Computed values

Sc2Rh4Zn2B (I4/mmm)
functional: r2SCAN meta-GGA
lattice constant a: 5.879 angstrom
lattice parameter c: 7.379 angstrom
crystallographic density Dx: 8.374 g cm⁻³
average nearest-neighbor distance ⟨dNN⟩: 2.236 angstrom
mean nearest-neighbour distance of Zn: 2.144 angstrom

Sn2Hf2S3Se5 (No. 156)
functional: r2SCAN+D3(BJ)
lattice constant a: 3.732 angstrom
lattice parameter c: 24.42 angstrom

AlMn (No. 221), silicon dopant on an aluminum site (SiAl), 1 in 16
functional: r2SCAN meta-GGA
lattice constant a: 3.020 angstrom
average bond length at the dopant site (8 nearest neighbors): 2.559 angstrom
relative variation of the volume per atom: -1.011 %

3R-InCuO2
functional: HSE06 hybrid DFT
lattice constant a: 3.310 angstrom
lattice parameter c: 17.34 angstrom
lab value: a = 3.29, c = 17.39 Å (3-layer polytype, powder)

cubic AlPt3, palladium dopant on an aluminum site (PdAl), 1 in 8
functional: r2SCAN meta-GGA
lattice constant a: 3.896 angstrom
average bond length at the dopant site (12 nearest neighbors): 2.789 angstrom
relative variation of the volume per atom: 0.498 %

SnHgAg2S2Te2 (No. 5)
functional: r2SCAN meta-GGA
lattice constant a: 13.76 angstrom
b: 6.090 angstrom
lattice parameter c: 6.089 angstrom

Nb5As4 (No. 87), tantalum dopant on a niobium site (TaNb) (12-fold site), 1 in 15
functional: r2SCAN meta-GGA
lattice constant a: 9.894 angstrom
lattice parameter c: 3.468 angstrom
average bond length at the dopant site (12 nearest neighbors): 2.872 angstrom
relative variation of the volume per atom: -0.044 %

Cu2ZnSiSe3Te (Cm)
functional: r2SCAN meta-GGA
lattice constant a: 8.016 angstrom
b: 7.939 angstrom
lattice parameter c: 6.885 angstrom
crystallographic density Dx: 5.412 g cm⁻³
average nearest-neighbor distance ⟨dNN⟩: 2.386 angstrom
mean interatomic distance between silicon and its 4 nearest neighbouring atoms: 2.372 angstrom

Bi3AsS3 (No. 11), germanium dopant on an arsenic site (GeAs), 1 in 4
functional: r2SCAN meta-GGA
lattice constant a: 8.292 angstrom
b: 4.116 angstrom
lattice parameter c: 11.61 angstrom
average bond length at the dopant site (6 nearest neighbors): 2.969 angstrom
relative variation of the volume per atom: -0.752 %

NiRu5 (No. 155), cobalt dopant on a nickel site (CoNi), 1 in 4
functional: r2SCAN meta-GGA
lattice constant a: 4.615 angstrom
lattice parameter c: 12.71 angstrom
average bond length at the dopant site (12 nearest neighbors): 2.629 angstrom
relative variation of the volume per atom: -0.140 %

Al2Ir3Mn (No. 164), mercury dopant on an aluminum site (HgAl), 1 in 12
functional: r2SCAN meta-GGA
lattice constant a: 4.273 angstrom
lattice parameter c: 5.246 angstrom
average bond length at the dopant site (8 nearest neighbors): 2.720 angstrom
relative variation of the volume per atom: 1.689 %

Sn3Au4Ba2Sb (No. 21), indium dopant on a gold site (InAu) (site 1 of 3), 1 in 12
functional: DFT (PBEsol)
lattice constant a: 6.775 angstrom
b: 6.794 angstrom
lattice parameter c: 11.27 angstrom
average bond length at the dopant site (4 nearest neighbors): 2.909 angstrom
relative variation of the volume per atom: 0.832 %